{"formula": "Li₄CuNF₂", "sg": "Immm", "xc": "PET-MAD-S 1.6 (machine-learned potential)", "remark": "without LO-TO splitting", "highest Γ-point phonon frequency [1/cm]": 940}
{"formula": "TiGe2O6", "sg": "P-31m", "case": "on the lattice of ZrGe2O6", "xc": "r²SCAN", "softest optical mode frequency at q = 0 (negative if unstable) [1/cm]": -156.2, "orientationally averaged electronic relative permittivity εr,∞": 5.742, "long-wavelength refractive index n∞ averaged over polarisation directions": 2.396, "birefringence n∥ − n⊥ relative to the optic axis": 0.192}
{"formula": "MgZnSiS₄", "sg": "Imma", "xc": "BEEF-vdW", "direction-averaged hole mass mh (harmonic mean) [m_0]": 0.652, "modulus of rigidity (Hill average) [GPa]": 35.13, "Hill Young's modulus EH [GPa]": 91.63, "highest Γ-point phonon frequency of the simulation cell [1/cm]": 448.2, "excess enthalpy over a mechanical mixture of Fd-3m Mg₂SiS₄ and Fd-3m Zn₂SiS₄ [meV/atom]": 1.513, "polycrystalline Poisson's ratio ν (Hill average)": 0.304}
{"formula": "L10 MnPd", "case": "uniaxially strained by +3% along [001]", "xc": "LDA", "net magnetization [Bohr magnetons per atom]": 0.00}
{"formula": "ordered Si₀.₅Ge₀.₅", "sg": "I2₁3", "case": "cell parameters taken from SiSn", "xc": "r²SCAN", "calculated band gap [eV]": 0.00, "experimental value": "Si0.5Ge0.5 (alloy, amorphous): optical gap 1.43 eV (film, hydrogenated a-Si,Ge:H, about 50 at.% Ge, magnetron sputtered, Tauc plot)"}
{"formula": "Sc₆As₂PSe₃", "sg": "C2/m", "xc": "PET-MAD-S 1.6 (machine-learned potential)", "modulus of rigidity (Hill average) [GPa]": 53.84, "Hill Young's modulus EH [GPa]": 133.3, "highest Γ-point phonon frequency of the simulation cell [1/cm]": 293.0, "excess enthalpy over a mechanical mixture of P4/mmm Sc₂AsSe and P4/mmm Sc₂PSe [meV/atom]": -1.410, "polycrystalline Poisson's ratio ν (Hill average)": 0.238, "polycrystalline P-wave velocity [km s⁻¹]": 5.757}
{"formula": "Bi3S3O2", "sg": "I4/mmm", "case": "+2.4% biaxial strain in the (001) plane, other dimensions held", "xc": "r2SCAN+D3(BJ)", "calculated Eg^dir [eV]": 0.618}
{"formula": "intermetallic WTa₂Pt", "sg": "P4/mmm", "xc": "PET-OMAD-S (machine-learned potential)", "V/N [Å3/atom]": 16.4}
{"formula": "intermetallic RhPdCuAl", "sg": "F-43m", "case": "P = 3 GPa", "xc": "r²SCAN", "softest optical mode frequency at q = 0 (negative if unstable) [1/cm]": 185.5}
{"formula": "wurtzite gallium arsenide", "case": "(11-20)-plane biaxial strain: -1.5%", "xc": "HSE", "calculated Eg^dir [eV]": 1.334, "experimental value": "unstrained GaAs (F-43m): band gap 1.42 eV (296 K, photoluminescence peak)"}
{"formula": "KInGe₂O₆", "sg": "C2/c", "xc": "GGA-PBEsol", "orientationally averaged electronic relative permittivity εr,∞": 3.609, "long-wavelength refractive index n∞ averaged over polarisation directions": 1.900}
{"formula": "Ca₄Po₃Te", "sg": "Pm-3m", "xc": "r²SCAN", "cell length a [Å]": 6.499, "crystallographic density Dx [g/cm3]": 5.534, "average nearest-neighbour interatomic distance [Å]": 3.250, "shortest Ca nearest-neighbour distance [Å]": 3.250, "first-shell Ca bond distance (max.) [Å]": 3.250}
{"formula": "Sn2TiS6", "sg": "C2/m", "xc": "rVV10", "S-site bond length averaged over the 3 nearest neighbours [Å]": 2.569}
{"formula": "Au₃NbS₃Te", "sg": "R3m", "xc": "HSE", "crystallographic density Dx [g/cm3]": 6.916, "average nearest-neighbour interatomic distance [Å]": 2.434, "cell length a [Å]": 8.703, "c-axis lattice parameter [Å]": 9.965, "average distance from S to its 4 nearest neighbors [Å]": 2.474}
{"formula": "B1 indium arsenide", "case": "-4.5% [110] uniaxial strain, lateral dimensions fixed", "xc": "LDA", "near-Fermi-level density of states (DOS, window half-width ≈ 0.2 eV) [states/eV per atom]": 0.541, "⟨vF⟩ [10⁵ m/s]": 8.636}
{"formula": "Au2CuSn", "sg": "R3m", "xc": "GGA-PBEsol", "ΔHf [eV per atom]": -0.03}